Compound, Space group, Case, experimental value, Functional, Remark, Result
ScNiPd4H4, Cmmm, -, -, r2SCAN meta-GGA, -, volume per atom 9.9 Å³/atom
LiCuThI6, P3, -, -, "r2SCAN, averaged at 300 K", -, average hole effective mass 2.09 m₀
BaMnGe, P4/nmm, -, "ordered moment 3.7 μB (for Mn, by neutron diffraction)", r2SCAN+rVV10, -, site magnetic moment (max.) 4.06 μB; magnetization 0.00 T; magnitude of the spin polarization at the Fermi level 0.0 %; FM stabilisation energy against the most favourable competing order -223 meV per magnetic atom
ullmannite-type IrSbSe, P213, -, -, HSE06 hybrid DFT, -, theoretical band gap Eg 1.91 eV
SrTa2N4, P2/c, -, -, r2SCAN+rVV10, -, net spin moment 0.00 μB/atom
Hg6(PF6)Te4F3, I4/m, -, -, r2SCAN with independent particles and HSE06's gap, -, IPA optical dielectric constant 5.05; constringence 9.7; polarization-dependent absorption edge shift 0.33 eV; theoretical maximum solar cell efficiency for a film 500 nm thick 1.5 %
Mg5TaO3N3, Cm, "gap: HSE06, wavelength: 1550, thickness: 500", -, "an independent-particle absorption spectrum (r2SCAN+rVV10, shifted to HSE06's gap)", -, theoretical offset of the absorption edge above Eg 0.08 eV; index of refraction at 1550 nm 2.29; birefringence (λ = 1550 nm) 0.236
ThCoAl, C2/m, -, -, DFT (PBEsol), -, "lowest plasma frequency ωp along any direction 2.59 eV; intraband plasma frequency maximised over crystal directions 3.39 eV; √⟨v_F²⟩ 3.78 10⁵ m/s; ρλ 22.1 10⁻¹⁶ Ω m²; resistivity times electron mean free path along the axis where the product is smallest 18.3 10⁻¹⁶ Ω m²; resistivity × electron MFP, worst axis 28.5 10⁻¹⁶ Ω m²"
CaLaAlO4, I4mm, -, -, "PBEsol, quasi-harmonic to first order", -, average linear thermal expansion coefficient at 300 K (PBEsol) 11.9 ppm/K; average linear thermal expansion coefficient from 300 to 1000 K calculated with PBEsol 13.4 ppm/K; mode-averaged Grüneisen parameter at 300 K calculated with the PBEsol functional 2.12
Sr2TiGe2O8, P4bm, -, -, r2SCAN meta-GGA, -, E_f -2.65 eV atom⁻¹
ZrGeTe3Se, Pnma, -, -, r2SCAN+rVV10, -, theoretical band gap Eg 0.73 eV
Zr5Si3P, P63/mcm, -, -, r2SCAN meta-GGA, -, net spin moment 0.00 μB/atom
BOF, Pmn21, -, -, r2SCAN meta-GGA, -, decomposition energy (negative if stable) 37 meV atom⁻¹
ordered K0.5Li1.5Se, C2/m, -, -, r2SCAN meta-GGA, -, electronic contribution to the dielectric constant 3.77
ThTe, P-6m2, -, -, r2SCAN meta-GGA, -, "lowest plasma frequency ωp along any direction 0.81 eV; intraband plasma frequency maximised over crystal directions 1.70 eV; √⟨v_F²⟩ 2.94 10⁵ m/s; ρλ 73.8 10⁻¹⁶ Ω m²; resistivity times electron mean free path along the axis where the product is smallest 55.5 10⁻¹⁶ Ω m²; resistivity × electron MFP, worst axis 217.1 10⁻¹⁶ Ω m²"
MgCdGa, F-43m, -, -, DFT (PBEsol), -, net spin moment 0.00 μB/atom
CrTeI, I4_1md, transition: Curie, -, r2SCAN+rVV10 fit to orders, -, Weiss constant from a fit to ordered spin states 523 K; magnon bandwidth W from a fit to the energies of magnetic configurations 151 meV; Dsw (energy-mapping method) 126 meV Å²
Rb2Ca2Si3O9, Pc, -, -, r2SCAN meta-GGA, -, E_f -3.00 eV atom⁻¹
NaZr2TiN4, Cmmm, -, -, r2SCAN meta-GGA, -, elastic shear modulus 165.1 GPa; Young's modulus of elasticity 398 GPa
low-temperature covellite (CuS), -, -, CuS (P63/mmc): formation enthalpy -53.1 kJ/mol (298 K), DFT (PBE), -, E_f -0.20 eV atom⁻¹
Ho2MgTiO6, P2_1, -, -, HSE06 hybrid DFT, 4f levels left out, theoretical band gap Eg 3.74 eV
Ba2Zn3Bi4, P4mm, -, -, r2SCAN+rVV10, -, width of the spectral range with hyperbolic behavior 0.65 eV; CIELAB chroma C*ab 4; lightness in CIE L*a*b* colour space 77; CIE a* -1; b* value -4; minimum plasma energy over polarizations 0.68 eV
RbVO2F2, Amm2, -, -, HSE06 hybrid DFT, -, theoretical band gap Eg 3.43 eV
Hg2SO4, P2/c, -, -, HSE06 hybrid DFT, -, theoretical lowest direct bandgap 4.06 eV
LiNb3O8, P21/c, -, "static permittivity 34 (ceramic, at microwave frequency)", HSE06 hybrid DFT, -, low-frequency dielectric constant 34.8
Li2SiO3, Cmc2_1, -, -, "r2SCAN+rVV10, for one domain at 0 K", -, magnitude of the longitudinal piezoelectric coefficient d33 along c 10.4 pC/N
CsLa(CN2)2, C2, -, -, r2SCAN meta-GGA, -, net spin moment 0.00 μB/atom
NH4GaBr4, Pnma, -, -, r2SCAN meta-GGA, -, mass per unit volume 2.97 g cm⁻³; cohesive energy Ec 2.99 eV atom⁻¹
BiZnO3, R3, -, -, HSE06 hybrid DFT, -, theoretical band gap Eg 2.17 eV
Li2NbSbO6, C2, -, -, r2SCAN meta-GGA, -, volume per atom 11.8 Å³/atom
ThTcBN, P4/nmm, -, -, r2SCAN meta-GGA, the magnetic order is undecided, net spin moment 0.11 μB/atom
La2Au2Cd, P4/mbm, -, -, DFT (PBEsol), -, superconducting coherence length in the clean limit 467 nm; twice the first moment of the Eliashberg function α²F(ω) 48 meV²; clean-limit London penetration depth 64 nm; ωln 8.0 meV